Calculated properties

When RhPt₃ (space group Pm3̄m, no. 221) is calculated with r²SCAN, the lattice constant a is 3.906 Å, the density is 19.18 g/cm³, the mean distance to the nearest neighbour is 2.762 Å and the shortest distance from Rh to another atom is 2.762 Å.

We ran r²SCAN on NbRuNiAl (space group I4̄m2, no. 119) and found that its lattice constant a is 4.020 Å, its lattice constant c is 6.928 Å, its density is 8.294 g/cm³, its mean distance to the nearest neighbour is 2.653 Å, its shortest distance from Ni to its first shell of neighbours is 2.653 Å and its longest distance from Ni to its first shell of neighbours is 2.843 Å.

We ran GGA-PBEsol on SrAlSn₃ (space group I4mm, no. 107) and found that its lattice constant a is 5.285 Å, its lattice constant c is 10.05 Å, its density is 5.573 g/cm³ and its mean distance to the nearest neighbour is 2.905 Å.

We ran r2SCAN+rVV10 on CoC₂N₂S₂ (space group C2/m, no. 12) (2 GPa) and found that its lattice constant a is 10.46 Å, its lattice constant b is 3.593 Å, its lattice constant c is 5.770 Å, its density is 2.762 g/cm³ and its mean distance to the nearest neighbour is 1.414 Å. Experiment gives CoC2N2S2 (C2/m) at ambient pressure a density of 1.955 g/cm³. Experiment gives CoC2N2S2 (C2/m) a = 10.612, b = 3.709, c = 6.14 Å (1.5 K, neutron powder diffraction, on the paper's own axes).